Computed values

formula	space group	case	method	remark	result	expt.
beta-MgMoO4	C2/m	+1.5% uniaxial strain along [100]	HSE06	-	theoretical bandgap energy 5.35 eV	MgMoO4 (C2/m): optical gap 4.97 eV (the energy at which the edge's Urbach tails converge, from 100 to 500 K, by optical absorption, on a single crystal)
Zn2Hg4SSe5	P3m1	-	PET-MAD-S 1.6+D3(BJ) (machine-learned potential)	-	lowest q = 0 optical phonon frequency ν_opt (minus sign if imaginary) 16.49 1/cm	-
CsSbTe2	#160	under +1.2% shear between [0001] and [11-20]	HSE06	doubtful	hole effective mass mh* harmonically averaged over directions 1.313 mₑ	-
ZrTiWTe6	#149	-	r2SCAN+rVV10	-	volume per atom 27.7 Å³/atom	-
Rb2MnBr4	#69	-2% [001] uniaxial strain	PBEsol+DMFT	-	maximum long-time d-shell magnetic moment in the paramagnetic phase 4.852 Bohr magnetons; largest instantaneous d-electron local moment 4.867 Bohr magnetons	-
Fe2C (diiron carbide)	#140	-	PBEsol	-	volume per atom 8.4 Å³/atom	-
Ba3NiO4	#167	-	HSE06	-	theoretical bandgap energy 3.48 eV	-
TiCu2Ga5	#139	(001) in-plane biaxial strain of +0.5%	PBEsol	-	density of electronic states g(E) within roughly 0.2 eV on either side of the Fermi level 0.300 states/eV per atom; energy relative to the unstrained structure 0.268 meV atom⁻¹; mean in-plane stress σ∥ (positive = tensile) 0.609 GPa	-